compound	symmetry	case	theory	remark	result	observed
CoCu7	Fm-3m	-	DFT (PBEsol)	not the ground state	net magnetic moment μ 0.12 μB/atom	-
IrSbP	P21/c	+1.5% biaxial strain in the (001) plane	r2SCAN meta-GGA	doubtful	static dielectric constant 25.5	-
Hf3RhCu2	P4/mmm	-	r2SCAN+SOC	-	mean atomic volume 16.8 A^3/atom	-
SnTe3	P4/mmm	-	RPA@r2SCAN	-	enthalpy of formation -0.05 eV/atom	-
HfRhBi	F-43m	on the lattice of HfRhSb	DFT (PBEsol)	without LO-TO splitting	highest optical phonon frequency at Γ 210 cm⁻¹	-
BaAuGe2	R-3m	-	DFT (PBEsol)	-	softest optical mode frequency at q = 0 (negative if unstable) 78.76 cm⁻¹; phonon-limited in-plane resistivity ρ_ab at room temperature 24.57 μΩ cm; ρ_ph(300 K) along c 32.20 μΩ cm; electron-phonon coupling strength λ 0.406; average distance an electron travels between collisions at room temperature 8.146 nm	-
Al6PAs2Sb3	P3m1	-0.75% biaxial strain in the (0001) plane	r2SCAN meta-GGA	-	strain-induced change in total energy 1.347 meV per atom; mean in-plane stress σ_∥ (positive = tensile) -1.130 GPa	-
Ge	Cmcm	-	DFT (PBEsol)	-	mean atomic volume 22.8 A^3/atom	Ge (Fd-3m): volume = 22.63 Å³/atom (298 K, diffraction)
TiNiCuAl	F-43m	+1% biaxial strain in the (001) plane, other dimensions held	DFT (PBEsol)	-	softest optical mode frequency at q = 0 (negative if unstable) 124.4 cm⁻¹	-
Ag2CaSnCl6	R3	-	vdW-DF3-opt2	-	mean atomic volume 26.0 A^3/atom	-
InGa5P6	P31m	-	HSE06 hybrid DFT	-	computed E_g 2.07 eV	-
Ta4Rh3Au	I4/mmm	-	r2SCAN meta-GGA	-	calculated density 16.02 g/cc; mean distance to the closest neighbouring atom 2.823 Å; unit-cell edge length a 5.655 Å; c 7.972 Å; average distance between Rh and its 12 nearest neighbours 2.824 Å; average distance between Au and its 12 nearest neighbours 2.824 Å	-
In2SbP	Cm	-	AM05	doubtful: it includes the strain energy of another functional's geometry	energy of mixing ΔE_mix (reference states: InSb and InP, both in space group P63mc) 50.77 meV per atom	-
Hg2Mg2Se3Te	P-4m2	+1.6% biaxial strain in the (100) plane	v2-sregTM	-	computed E_g 0.39 eV	-
Y2SbTe	R-3m	-	DFT (PBEsol)	-	mean atomic volume 28.4 A^3/atom	-
IrCu	Pm-3m	-	vdW-DF2	-	computed E_g 0.00 eV	-
tetragonal AgGaS2	-	-	optB88-vdW	-	computed minimum direct band gap 0.805 eV	band gap = 2.55 eV (chalcopyrite)
AuInSn2	P4/mmm	-	HSE06 hybrid DFT	-	softest optical mode frequency at q = 0 (negative if unstable) 34.21 cm⁻¹	-
Sr3Sc2O6	I4/mmm	+2.4% biaxial strain in the (001) plane	rigid-ion Morse (force field)	-	strain-induced change in total energy 14.74 meV per atom; mean in-plane stress σ_∥ (positive = tensile) 6.026 GPa	-
Y2Ge2O7	P21/m	-	MACE-MPA-0 (machine-learned potential)	-	enthalpy of formation -2.75 eV/atom	-
Y2ScInN4	P4/mmm	+3% biaxial strain in the (001) plane	r2SCAN meta-GGA	-	softest optical mode frequency at q = 0 (negative if unstable) -227.1 cm⁻¹	-
YTeO	Cmce	-	r2SCAN+D3(BJ)	-	enthalpy of formation -2.51 eV/atom	-
PdGaAl	F-43m	-	r2SCAN+rVV10	-	mean atomic volume 17.0 A^3/atom	-
CdBe6S7	R3m	-	DFT (PBEsol)	-	mean atomic volume 15.4 A^3/atom	-